Simulation summary

| formula | symmetry | system | functional | remark | result | measured |
|---|---|---|---|---|---|---|
| Ge3Si5 | Cmm2 | -1.6% uniaxial strain along [010] | DFT-LDA | - | theoretical direct gap E<sub>g</sub>,dir 0.259 eV | - |
| Ag3Cu9Sn4 | Pm | +1.5% uniaxial strain along [001] | DFT (PBE) | - | longest Sn bond length in the first coordination shell 3.113 Å; avg. transverse strain ε<sub>T</sub> -0.495 % | - |
| trigonal C<sub>6</sub>Si<sub>5</sub>Sn | P3m1 | - | PW91 | - | directionally averaged hole effective mass (harmonic mean) 0.617 mₑ | - |
| L12 TiZn<sub>3</sub> | - | - | DFT (PBE) | - | mean atomic volume 15.1 Å^3/atom | volume = 15.20 Å³/atom (diffraction) |
| hexagonal NaNbSe<sub>2</sub> | P6<sub>3</sub>/mmc | +2.4% equibiaxial strain in (0001), other strain components zero | DFT (PBEsol) | - | directionally averaged hole effective mass (harmonic mean) 0.733 mₑ; energy difference ΔE with respect to the unstrained lattice 11.50 meV atom⁻¹; mean in-plane normal stress in the tension-positive convention 3.945 GPa | - |
| rhombohedral AgCl<sub>2</sub>Li | R-3m | uniaxial [0001] strain of -2% | PBE+D3(BJ) | - | average electron effective mass 0.38 mₑ | - |
| 1T-S<sub>2</sub>Sn | - | (0001) plane strained biaxially by +2% | PBEsol+D3(BJ) | without LO-TO splitting | highest phonon wavenumber at q = 0 (without LO–TO splitting) 321 cm⁻¹ | unstrained S2Sn (P-3m1): highest zone-centre phonon = 339 cm⁻¹ (single crystal, room-temperature far-infrared reflectivity) |
| hexagonal GaS | P6<sub>3</sub>mc | - | PBE+D3(BJ) | - | ΔE<sub>f</sub> -0.73 eV/atom | GaS (P63/mmc): formation enthalpy = -209.3 kJ/mol (298 K) |
| trigonal ordered MgS<sub>0.5</sub>Te<sub>0.5</sub> | P3m1 | at p = 1.5 GPa | DFT (PBE) | - | a-axis length 4.268 Å; lattice parameter c 6.936 Å; theoretical density 3.161 g/cm^3; average nearest-neighbor distance 2.528 Å; avg. NN distance at the Mg site (4 neighbors) 2.619 Å | - |
| trigonal ordered Cd<sub>0.5</sub>Zn<sub>0.5</sub>O | P3m1 | - | PET-OMat-S+D3(BJ) (machine-learned potential) | - | mean atomic volume 14.3 Å^3/atom | - |
| calcite-type AlBO3 | R-3c | - | r2SCAN meta-GGA | - | directionally averaged hole effective mass (harmonic mean) 1.287 mₑ | - |
| monoclinic ordered Ge<sub>0.75</sub>Si<sub>0.25</sub>O<sub>2</sub> | C2/m | - | r2SCAN meta-GGA | - | theoretical direct gap E<sub>g</sub>,dir 3.114 eV | - |
| orthorhombic ordered Cd<sub>0.5</sub>Zn<sub>0.5</sub>Sn<sub>2</sub>O<sub>5</sub> | Amm2 | +2% equibiaxial strain in (010), other strain components zero | r2SCAN meta-GGA | - | energy difference ΔE with respect to the unstrained lattice 11.13 meV atom⁻¹; mean in-plane normal stress in the tension-positive convention 6.621 GPa | - |
| SbInSeTe2 | - | sheet, on the lattice of SbBiSeTe2 | DFT (PBE) | - | average nearest-neighbor distance 2.966 Å; distance between the outermost atomic planes 6.756 Å; avg. NN distance at the In site (6 neighbors) 2.969 Å | - |
| monoclinic ordered Ge<sub>2.5</sub>Si<sub>0.5</sub>N<sub>4</sub> | Pm | [010] axis strained by +2.25%, remaining dimensions unchanged | HSE06@PBE | - | theoretical energy gap 3.41 eV | - |
| monoclinic ordered CdS<sub>0.5</sub>Se<sub>0.5</sub> | Cm | - | HSE06@PBE | - | theoretical energy gap 1.67 eV | - |
| In3AlO6 | R3 | -2% biaxial strain in the (10-10) plane | DFT-LDA | - | theoretical energy gap 1.97 eV | - |
| tetragonal CdCu<sub>2</sub>O<sub>4</sub>W | I4mm | at p = 8 GPa | DFT (PBEsol) | doubtful: the gap is so narrow that the bands may be crossed or inverted | theoretical direct gap E<sub>g</sub>,dir 0.186 eV | - |
| CaMgS2 | R-3m | - | DFT (PBE) | doubtful | wavenumber of the lowest-lying optical phonon at the Brillouin zone centre (negative if imaginary) 174.3 cm⁻¹ | - |
| SrPbPI | Pmm2 | - | HSE06@PBE | - | theoretical energy gap 0.60 eV | - |
| monoclinic ordered Ta<sub>0.25</sub>Nb<sub>0.75</sub>O<sub>2</sub> | C2/m | - | MACE-MPA-0 (machine-learned potential) | without LO-TO splitting | highest phonon wavenumber at q = 0 (without LO–TO splitting) 614 cm⁻¹ | - |
| monoclinic AuITe | P2<sub>1</sub>/c | (010) plane strained biaxially by +1.5% | DFT-LDA | - | theoretical energy gap 0.85 eV | unstrained AuITe (P21/c): optical gap = 0.9 eV (approximate value, spectral reflectance) |
| monoclinic HfPtS<sub>2</sub>Te<sub>2</sub> | Cm | - | PET-MAD-S 1.6 (machine-learned potential) | - | arithmetic mean of the Voigt and Reuss shear moduli 17.79 GPa; polycrystalline Young's modulus (Hill) 45.86 GPa | - |
| Sn2NCl | P-4m2 | - | DFT-LDA | doubtful: it includes the strain energy of another functional's geometry | ΔE<sub>f</sub> -0.23 eV/atom | - |
| tetragonal Fe<sub>3</sub>NV | P4/mmm | - | MACE-MPA-0 (machine-learned potential) | - | compression modulus 196 GPa | - |
| rock salt BrK | Fm-3m | - | GW (G₀W₀@PBE) | - | theoretical energy gap 7.02 eV | band gap = 7.4 eV |
| BiSbSe3 | P21/m | - | PBEsol0 | - | theoretical energy gap 0.91 eV | - |
| ZnGa2S4 | Ama2 | - | DFT (PBEsol) | doubtful: it includes the strain energy of another functional's geometry | total-energy difference E − E(ordered I-4) 18.76 meV atom⁻¹ | - |
| tetragonal NbO<sub>4</sub>Sc | P-4m2 | - | rSCAN | - | mean atomic volume 10.5 Å^3/atom | - |
| altaite (PbTe) | - | uniaxial [001] strain of +1.2% | DFT-LDA | - | energy difference ΔE with respect to the unstrained lattice 1.897 meV atom⁻¹; σ (uniaxial, tension positive) 1.535 GPa | - |
| tetragonal HfS<sub>8</sub>Sn<sub>3</sub> | P4/mmm | at p = 5 GPa | PET-OMat-S (machine-learned potential) | - | mean atomic volume 20.8 Å^3/atom | - |
| monoclinic ordered Sn<sub>1.5</sub>GeSi<sub>0.5</sub>N<sub>4</sub> | Pm | uniaxial [100] strain of -1.5% | DFT (PBE) | - | energy difference ΔE with respect to the unstrained lattice 1.296 meV atom⁻¹; σ (uniaxial, tension positive) -1.816 GPa | - |